zinc-blende gallium phosphide by r²SCAN (remark: of the electrons alone, at long wavelengths) -> RI 3.03; vs measured: refractive index 3.31
powellite (calcium molybdate) by RPBE (remark: of the electrons alone, at long wavelengths) -> RI 1.92, birefringence Δn 0.00356; vs measured: refractive index 1.97 (powellite, at 589 nm, single listed index), size of the birefringence 0.011 (powellite, at 589 nm)
gamma-CuI [F-43m] by PBE0 (remark: of the electrons alone, at long wavelengths) -> RI 2.21, birefringence Δn 0.000; vs measured: refractive index 2.346 (cubic, at 589 nm)
nickel oxide [#225], on the r2SCAN+U structure by r²SCAN+U with independent particles and HSE06's gap, at long wavelengths -> RI 2.19, birefringence Δn 0.00178; vs measured: refractive index 2.35 (at 800 nm), size of the birefringence 0.003 (at 590 nm, thin layer, single antiferromagnetic domain below Néel temperature, optic axis [111], approximate)
PrScO3 [Pnma] by revPBE (remark: of the electrons alone, at long wavelengths) -> RI 2.21, birefringence Δn 0.0602; vs measured: PrScO3 (Pnma): refractive index 2.2 (film, ellipsometry at 400 nm)
calcite-type iron carbonate by GGA-PBE (remark: of the electrons alone, at long wavelengths) -> RI 2.78, birefringence Δn 0.0882; vs measured: refractive index 1.789 (calcite type, geometric mean of ordinary (twice) and extraordinary indices), size of the birefringence 0.242 (siderite, at 589 nm)
2H-molybdenum diselenide by r²SCANh (remark: of the electrons alone, at long wavelengths) -> RI 3.41, birefringence Δn 1.54; vs measured: refractive index 4.22, size of the birefringence 1.44 (layered, uniaxial, at 1550 nm, optically negative, spectroscopic ellipsometry)
orthorhombic perovskite terbium orthoferrite by GGA-PBE (remark: of the electrons alone, at long wavelengths) -> RI 3.38, birefringence Δn 0.201
chalcopyrite cadmium germanium phosphide [#122], on the r2SCAN+D4 structure by r²SCAN (remark: of the electrons alone, at long wavelengths) -> RI 3.28, birefringence Δn 0.0209; vs measured: refractive index 3.15 (chalcopyrite, at 10600 nm), size of the birefringence 0.0551 (at 850 nm, optically positive, prism)
sanbornite (barium disilicate), on the r2SCAN+rVV10 structure by r²SCAN (remark: of the electrons alone, at long wavelengths) -> RI 1.63, birefringence Δn 0.0292; vs measured: refractive index 1.617 (sanbornite (β, orthorhombic), at 589 nm, single value for biaxial crystal)
BaDy₂CuO₅ [#62] by LDA (remark: of the electrons alone, at long wavelengths) -> RI 2.97, birefringence Δn 1.01
monoclinic lanthanum dititanate by PBE0 (remark: of the electrons alone, at long wavelengths) -> RI 2.16, birefringence Δn 0.0862
dicalcium magnesium disilicate [#113] by B3LYP (remark: of the electrons alone, at long wavelengths) -> RI 1.62, birefringence Δn 0.0104; vs measured: refractive index 1.65 (akermanite, at 589 nm, single value), size of the birefringence 0.007 (akermanite, at 589 nm)
samarium niobate [#15] by RPBE (remark: of the electrons alone, at long wavelengths) -> RI 2.13, birefringence Δn 0.0749
alpha-tin selenide [#62] by GGA-PBE (remark: of the electrons alone, at long wavelengths) -> RI 4.17, birefringence Δn 0.373; vs measured: refractive index 3.8 (at 589 nm)
natisite-type Li₂TiGeO₅, on the r2SCAN structure by GGA-PBEsol (remark: on the structure from r²SCAN, of the electrons alone, at long wavelengths) -> RI 1.94, birefringence Δn 0.0913
lithium tetraborate [#110] by PBE+D3 (remark: of the electrons alone, at long wavelengths) -> RI 1.62, birefringence Δn 0.0609; vs measured: refractive index 1.5968 (at 1100 nm, in the basal plane, 293 K), size of the birefringence 0.055 (at 1014 nm)
ilmenite-type cobalt titanate, on the r2SCAN+U structure by r²SCAN+U with independent particles and r²SCAN+U's gap, at 589 nm -> RI 2.54, birefringence Δn 0.177
rock-salt potassium bromide by r²SCANh (remark: of the electrons alone, at long wavelengths) -> RI 1.55, birefringence Δn 0.000; vs measured: refractive index 1.539 (at 1701.2 nm, 295.15 K)
MgTa2O6 [P42/mnm], on the r2SCAN+rVV10 structure by r²SCAN (remark: of the electrons alone, at long wavelengths) -> RI 2.16, birefringence Δn 0.0984; vs measured: refractive index 2.18 (along c, direct focusing in a polarizing microscope)
BaTm2CuO5 [Pnma] by revPBE (remark: of the electrons alone, at long wavelengths) -> RI 2.49, birefringence Δn 0.510
rutile MgF2 [P42/mnm], on the r2SCAN+D4 structure by r²SCAN (remark: of the electrons alone, at long wavelengths) -> RI 1.40, birefringence Δn 0.0125; vs measured: refractive index 1.378 (at 1000 nm, Kodak Irtran 1), size of the birefringence 0.012 (single crystal, green light, optically positive)
rhombohedral Sb2Te3 [R-3m], on the r2SCAN+rVV10 structure by r²SCAN+rVV10 with independent particles and G0W0's gap (remark: at long wavelengths) -> RI 6.17, birefringence Δn 0.573; vs measured: refractive index 9 (trigonal)
zinc-blende cadmium telluride by GGA-PBE (remark: of the electrons alone, at long wavelengths) -> RI 3.01, birefringence Δn 0.000; vs measured: refractive index 2.69 (at 5000 nm)